DFT results

Crystal	Space group	Case	Method	Remark	Result	experiment
niobium(IV) selenide	-	freestanding sheet, biaxial strain ε$_{∥}$ = +1.2%	r²SCAN	-	electron work function 5.75 eV	-
GeSi5N8	Pm	+1.5% biaxial strain in the (001) plane	GFN1-xTB (tight binding)	-	electron band mass 0.96 m_0	-
calcium gallium nitride CaGaN	P4/nmm	(001) plane strained biaxially by +1.6%	LDA	-	volume per atom 15.5 Å³/atom	unstrained CaGaN (P4/nmm): volume 16.05 Å³/atom (diffraction)
CoW2Ge3Si3	I4mm	-	PET-OMat-S (machine-learned potential)	-	G$_{Hill}$ 71.99 GPa; isotropic Young's modulus in the Voigt–Reuss–Hill (VRH) scheme 189.9 GPa; elastic constant C$_{11}$ 274.5 GPa; elastic constant C$_{12}$ 127.7 GPa; elastic constant C$_{13}$ 100.2 GPa; elastic constant C$_{33}$ 374.2 GPa	-
Nb2CoAlS2	Pm	-	PBE	-	mean density of states in a window of roughly ±0.2 eV centred on E$_{F}$ 0.387 states/eV per atom	-
Sr$_{2}$Fe$_{2}$OS$_{2}$F$_{2}$	I4/mmm	-	PET-OMat-S (machine-learned potential)	-	volume per atom 17.1 Å³/atom	volume 16.32 Å³/atom (293 K, diffraction)
lithium niobium oxide LiNb$_{2}$O$_{5}$	Cmmm	+0.75% [010] uniaxial strain	PBEsol	-	mean density of states in a window of roughly ±0.2 eV centred on E$_{F}$ 0.205 states/eV per atom; total energy per atom referenced to zero strain 0.560 meV per atom; uniaxial stress (tension positive) 1.958 GPa	-
zirconium disulphide	-	freestanding sheet, in the ZrSe$_{2}$ lattice	HSEsol	-	calculated energy band gap 2.22 eV	-
SrLaGaO4	I4mm	+0.75% biaxial strain in the (110) plane	PBE+D3	-	volume per atom 13.6 Å³/atom	-
K2Fe3PdO6	R-3m	-	PBE+U	-	magnetic moment 0.33 μB/atom	-
zinc zirconate	R3c	-	SevenNet-0 (machine-learned potential)	without LO-TO splitting	ω$_{max}$(Γ) 698 cm^-1	-
rubidium lanthanum iridium oxide RbLaIrO$_{4}$	I4mm	-	PBE	-	ΔE$_{f}$ -1.73 eV atom⁻¹	-
Nb-Co-Al compound NbCo$_{2}$Al	P4/mmm	-	MACE-MPA-0 (machine-learned potential)	-	volume per atom 13.0 Å³/atom	-
lithium manganese vanadium oxide Li$_{2}$MnVO$_{5}$	P4/nmm	-	PBE+U	-	volume per atom 11.6 Å³/atom	-
tantalum niobium carbide TaNb$_{3}$C$_{4}$	Pmm2	-	r²SCAN	-	mean density of states in a window of roughly ±0.2 eV centred on E$_{F}$ 0.433 states/eV per atom	-
Ge$_{2}$Si	I4/mmm	-	LDA	-	⟨v$_{F}$⟩ 11.08 10⁵ m/s	-
InAl$_{5}$N$_{5}$P	P3m1	-	MACE-MPA-0 (machine-learned potential)	-	G$_{Hill}$ 61.02 GPa; isotropic Young's modulus in the Voigt–Reuss–Hill (VRH) scheme 161.1 GPa; elastic constant C$_{11}$ 240.6 GPa; elastic constant C$_{12}$ 96.48 GPa; elastic constant C$_{13}$ 101.4 GPa; elastic constant C$_{33}$ 262.2 GPa	-
Cr3S4-type triiron tetraselenide	-	FM state	r²SCAN	doubtful: it includes the strain energy of another functional's geometry	ΔE$_{f}$ -0.21 eV atom⁻¹	Fe3Se4 (C2/m): formation enthalpy -50.7 kcal/mol (298 K)
niobium nickel arsenide NbNiAs	Pnma	-	PBE	-	magnetic moment 0.00 μB/atom	-
iron palladium arsenide FePdAs	P-62m	-	PBE	not the ground state	volume per atom 14.7 Å³/atom	-
SnGeP$_{2}$	I-42d	-	PBE	doubtful: it includes the strain energy of another functional's geometry	ΔE$_{f}$ 0.16 eV atom⁻¹	-
GeSi$_{3}$O$_{8}$	P2/m	(010) plane strained biaxially by +2%	PBE	-	calculated energy band gap 3.65 eV	-
gamma-P3N5	Imm2	-3.6% biaxial strain in the (001) plane	LDA	-	reciprocal of the direction-averaged inverse hole effective mass 0.958 m_0; total energy per atom referenced to zero strain 47.19 meV per atom; mean biaxial stress (tension positive) -24.21 GPa	-
RbNaSeO$_{4}$	P-3m1	-	PBEsol	-	volume per atom 16.2 Å³/atom	-